Calculated properties

CuRh5 (space group P4/mmm, #123), at 16 GPa by DFT-PBEsol -> density of states within about 0.2 eV of the Fermi level 1.182 states/eV per atom
La2C (space group P-3m1, #164) by PET-OMat-S (machine-learned potential) -> energy of formation -0.16 eV per atom
BiSc3SeTe5 (space group Cm, #8) by DFT-HSE06 -> calculated band gap 1.28 eV
K3Sc2AlSb3H3 (space group R3) by HISS+SOC -> calculated smallest direct gap 2.389 eV
AlGaInSc (space group Pmmm, #47) by DFT (LDA) -> calculated band gap 0.00 eV
WMo3S8 (space group P-6m2), +1.12% shear strain between [1-100] and [0001] by rVV10 -> lowest optical phonon at the zone centre (negative if imaginary) 17.71 cm⁻¹
NaH2N (space group P-421m, #113), biaxially strained by -1.5% in the (001) plane, cell otherwise fixed by PBEsol+D3(BJ) -> energy relative to the unstrained cell 1.043 meV/atom, mean in-plane stress, positive in tension -1.341 GPa
In4BP3Sb2 (space group Cm, #8) by r²SCAN+rVV10 -> energy of formation -0.13 eV per atom
Al3InN3As (space group P3m1, #156) by DFT-r2SCAN -> density 4.548 g/cm³, mean distance to the nearest neighbour 1.996 Å, lattice constant a 3.395 Å, lattice constant c 11.44 Å, mean distance from the As site to its 4 nearest neighbours 2.355 Å
Ti2HfTe6 (space group P-31m, #162) by vdW-DF3-opt1 -> density of states within about 0.2 eV of the Fermi level 0.464 states/eV per atom
SnSiGe2 (space group Pm, #6), +1% [010] uniaxial strain by DFT-r2SCAN -> longest distance from Si to its first shell of neighbours 2.560 Å, mean transverse strain -0.204 %
PtTiS2Se2 (space group P-3m1, #164), at 6 GPa by r²SCAN+rVV10 -> density of states within about 0.2 eV of the Fermi level 0.202 states/eV per atom
InAl3Sb3As (space group R3m) by DFT-HSE06 -> calculated band gap 0.44 eV
WTaNbMo3 (space group Cmm2) by DFT-HSE06 -> calculated band gap 0.00 eV
PrAuGe (space group P63mc) by PBEsol+U -> density of states within about 0.2 eV of the Fermi level 0.265 states/eV per atom, spin polarisation near the Fermi level 61.41 %, largest spin moment on one atom 1.991 μB
FeB-type TiSi (space group Pnma) by DFT-PBEsol -> volume 14.5 Å³ per atom
SnSe2 (space group Fd-3m) by rVV10 -> volume 28.2 Å³ per atom [lab value: SnSe2 (P-3m1): volume 25.74 Å³/atom (diffraction)]
Si5Ge3Sn2 (space group R3m), at 2 GPa by rVV10 -> density of states within about 0.2 eV of the Fermi level 0.082 states/eV per atom
AgLiTe (space group Pnma) by HISS -> calculated band gap 1.93 eV
Nb2HfO4 (space group I41/amd, #141), same cell size and shape as HfV2O4 by PBEsol+DMFT -> largest lasting moment of a d shell in the paramagnet 0.122 μB, largest instantaneous moment of a d shell 1.555 μB, mass enhancement of the quasiparticles 1.161
Sn6Se2Te3S (space group C2) by DFT-r2SCAN -> calculated band gap 0.00 eV
HfTe (space group P-6m2, #187), at 4 GPa by HSE12s -> volume 22.4 Å³ per atom
RbO2Cl (space group Cmcm, #63), biaxially strained by +1% in the (001) plane, cell otherwise fixed by DFT-HSE06 -> calculated smallest direct gap 4.699 eV
CuBaP (space group P-6m2, #187) by DFT-PBEsol -> shear modulus (Hill average) 40.73 GPa, Young's modulus (Hill average) 101.5 GPa, elastic constant C11 131.3 GPa, elastic constant C12 40.18 GPa, elastic constant C13 36.20 GPa, elastic constant C33 113.3 GPa
CuGaW2O6 (space group R3), +1.6% biaxial strain in the (0001) plane, other dimensions held by DFT-PBEsol -> calculated band gap 0.00 eV
TiV3C2Ge2 (space group P3m1, #156) by vdW-DF2 -> volume 13.1 Å³ per atom
MgLiKSe2 (space group I-4m2, #119) by DFT-PBEsol -> lowest optical phonon at the zone centre (negative if imaginary) 61.49 cm⁻¹, mean electronic relative permittivity 4.361, long-wavelength refractive index (mean over directions) 2.088, birefringence (extraordinary less ordinary index) -0.074
MgZn2O3 (space group P3m1), +2% biaxial strain in the (0001) plane by DFT-PBEsol -> volume 12.1 Å³ per atom
GaScY2N4 (space group Pmmm, #47) by DFT-HSE06 -> volume 12.7 Å³ per atom
YTlTe2 (space group C2/m) by DFT-r2SCAN -> calculated band gap 0.63 eV
IrRuSc2 (space group P4/mmm, #123), same cell size and shape as Sc2RuNi by DFT-HSE06 -> calculated band gap 0.00 eV
Zn4CdSe4Te (space group R3m, #160) by DFT-PBEsol -> lowest optical phonon at the zone centre (negative if imaginary) 24.68 cm⁻¹